{"compound": "SrCo3Ni2As3", "space_group": "Cmcm", "method": "DFT-PBE", "magnetic moment per atom [μB/atom]": 0.0}
{"compound": "ordered NbS1.5Se0.5", "system": "freestanding sheet", "method": "GFN1-xTB (tight binding)", "DOS within ~0.2 eV of E_F [states/eV per atom]": 1.342, "average in-plane Young's modulus of the sheet [N/m]": 44.62}
{"compound": "InB5N6", "space_group": "P-62m", "method": "rev-vdW-DF2", "average volume per atom [Å³ per atom]": 10}
{"compound": "calcite-type GaBO3", "system": "+2% biaxial strain in the (10-10) plane", "method": "DFT-PBEsol", "average volume per atom [Å³ per atom]": 9, "measured": "unstrained GaBO3 (R-3c): volume 8.53 Å³/atom (100 K, diffraction)"}
{"compound": "SiGeO4", "space_group": "Cmmm", "system": "+1.5% uniaxial strain along [001]", "method": "DFT-PBE", "a-axis length [Å]": 6.092, "unit-cell parameter b [Å]": 6.174, "lattice constant c [Å]": 2.843, "ρ [g cm⁻³]": 5.116, "avg. NN distance r_NN [Å]": 1.826, "min. O–1NN distance [Å]": 1.808}
{"compound": "MgZn3O4", "space_group": "P3m1", "system": "-2.4% biaxial strain in the (11-20) plane", "method": "DFT-PBEsol", "electron band mass [m_0]": 0.20}
{"compound": "wurtzite AlSb", "system": "-2.25% biaxial strain in the (10-10) plane, other dimensions held", "method": "DFT-PBEsol", "avg. NN distance r_NN [Å]": 2.627, "min. Sb–1NN distance [Å]": 2.627, "distance from Sb to its farthest first-shell neighbor [Å]": 2.637}
{"compound": "BaSnO3", "space_group": "R-3c", "method": "SevenNet-l3i5 (machine-learned potential)", "average volume per atom [Å³ per atom]": 15, "measured": "BaSnO3 (Pm-3m): volume 13.87 Å³/atom (diffraction)"}
{"compound": "Sn", "space_group": "Pm-3m", "system": "at 0.5 GPa", "method": "DFT-PBE", "a-axis length [Å]": 3.078, "ρ [g cm⁻³]": 6.758, "avg. NN distance r_NN [Å]": 3.078, "average distance from the Sn site to its 6 nearest neighbors [Å]": 3.078, "measured": "Sn (β (white), I41/amd) at ambient pressure: density 7.31 g/cm³ (293 K)"}
{"compound": "Rb3FeCo2F9", "space_group": "P63/mmc", "method": "PBE+U", "highest spin magnetic moment among all atomic sites [Bohr magnetons]": 3.800}
{"compound": "CoAl2", "space_group": "P-3m1", "method": "MACE-MPA-0 (machine-learned potential)", "average volume per atom [Å³ per atom]": 14}
{"compound": "η-Hf3N2", "method": "DFT (LDA)", "average volume per atom [Å³ per atom]": 13}
{"compound": "ordered W0.5Mo0.5N", "space_group": "P3m1", "system": "-1% biaxial strain in the (10-10) plane", "method": "DFT (LDA)", "DOS within ~0.2 eV of E_F [states/eV per atom]": 0.336}
{"compound": "Ca2LaTaN4", "space_group": "I-4m2", "method": "DFT-PBEsol", "ρ [g cm⁻³]": 6.730, "avg. NN distance r_NN [Å]": 2.248, "a-axis length [Å]": 4.706, "lattice constant c [Å]": 10.16, "average distance from the Ca site to its first coordination shell [Å]": 2.408}
{"compound": "Ni3Zn2Al", "space_group": "P4/mmm", "method": "DFT-PBE", "a-axis length [Å]": 2.769, "lattice constant c [Å]": 9.447, "ρ [g cm⁻³]": 7.651, "avg. NN distance r_NN [Å]": 2.497}
{"compound": "ordered Mg0.75Zn0.25S", "space_group": "Pm-3m", "system": "-1.5% biaxial strain in the (001) plane", "method": "r2SCAN0", "remark": "doubtful: the step to a band edge, which was taken from another method's bands, may not hold here", "calculated lowest direct bandgap [eV]": 2.409}
{"compound": "NbPtSe4", "space_group": "P2/m", "system": "on the lattice of VPtSe4", "method": "DFT-PBE", "DOS within ~0.2 eV of E_F [states/eV per atom]": 0.631}
{"compound": "Cs2ZrF4I2", "space_group": "P4/mmm", "method": "PET-MAD-S 1.6 (machine-learned potential)", "remark": "without LO-TO splitting", "top zone-centre optical mode [cm⁻¹]": 552}
{"compound": "MoSnS4", "system": "freestanding sheet", "method": "RPBE", "DOS within ~0.2 eV of E_F [states/eV per atom]": 0.369}
{"compound": "ordered Mg0.625Cd0.375S", "space_group": "P222", "method": "DFT-PBEsol", "average volume per atom [Å³ per atom]": 23}
{"compound": "ordered CsGeCl1.5Br1.5", "space_group": "Cm", "method": "DFT-PBEsol", "remark": "without LO-TO splitting", "top zone-centre optical mode [cm⁻¹]": 246}
{"compound": "Li2MgSn", "space_group": "Fm-3m", "method": "MS2", "DOS within ~0.2 eV of E_F [states/eV per atom]": 0.223, "mean carrier speed at the Fermi energy [10⁵ m/s]": 8.181}
{"compound": "Ba2HgB2O6", "space_group": "R-3m", "method": "DFT-PBEsol", "calculated VBM–CBM gap [eV]": 1.7}
{"compound": "ordered MoS0.25Se1.75", "space_group": "Cm", "system": "+1.6% uniaxial strain along [010]", "method": "PBE+D3(BJ)", "m_h* (harmonic average over directions) [m_0]": 0.855, "strain-induced change in total energy [meV per atom]": 2.530, "axial stress under uniaxial loading (tensile positive) [GPa]": 2.675}